Simulation summary

crystal, space group, theory, remark, result, lab value
Ca3Fe2Si3O12, "Ia-3d, no. 230", PBE+D3, -, a-axis lattice constant 12.102 Å, a = 12.048 Å (andradite)
rock-salt TiN, "Fm-3m, no. 225", DFT (PBE), -, a-axis lattice constant 4.246 Å, a = 4.23 Å
chalcopyrite ZnSnP2, -, B3LYP, -, a-axis lattice constant 5.752 Å; c-axis length 11.500 Å, a = 5.651 Å
AgVO2(IO3)2, "Pccn, no. 56", RPBE, it relaxed far from the starting structure, a-axis lattice constant 12.305 Å; lattice parameter b 21.565 Å; c-axis length 13.986 Å, -
K2EuSiSe5, P21/c, optB88-vdW, -, a-axis lattice constant 11.704 Å; lattice parameter b 9.831 Å; c-axis length 8.851 Å; lattice angle β 90.61 degrees, -
CrB-type YSi, "Cmcm, no. 63", DFT (PBEsol), -, a-axis lattice constant 4.234 Å; lattice parameter b 10.457 Å; c-axis length 3.806 Å, "a = 4.25, c = 3.83 Å (on the paper's own axes)"
kagome Fe3Sn2, -, vdW-DF3-opt2, -, a-axis lattice constant 5.287 Å; c-axis length 19.592 Å, "a = 5.344, c = 19.845 Å (rhombohedral)"
CuP2, P21/c, revPBE+D3, -, a-axis lattice constant 5.722 Å; lattice parameter b 4.703 Å; c-axis length 7.334 Å; lattice angle β 113.48 degrees, "a = 5.8, b = 4.806, c = 7.526 Å (X-ray diffraction, on the paper's own axes)"
Tl2Cd2(SO4)3, "P2_13, no. 198", r2SCAN meta-GGA, -, a-axis lattice constant 10.408 Å, a = 10.374 Å (diffraction)
alpha-Cd3As2, "I4_1/acd, no. 142", RPBE, -, a-axis lattice constant 13.067 Å; c-axis length 26.308 Å, "a = 12.67, c = 25.48 Å (α, body-centered tetragonal, single crystal, X-ray Weissenberg photographs)"
FeB-type TiSi, Pnma, PBE0, -, a-axis lattice constant 6.458 Å; lattice parameter b 3.620 Å; c-axis length 4.963 Å, "a = 6.55, b = 3.64, c = 4.99 Å (published cell of synthetic TiSi, on the paper's own axes)"
half-Heusler HfPdSn, "F-43m, no. 216", DFT-LDA, -, a-axis lattice constant 6.229 Å, a = 6.299 Å (diffraction)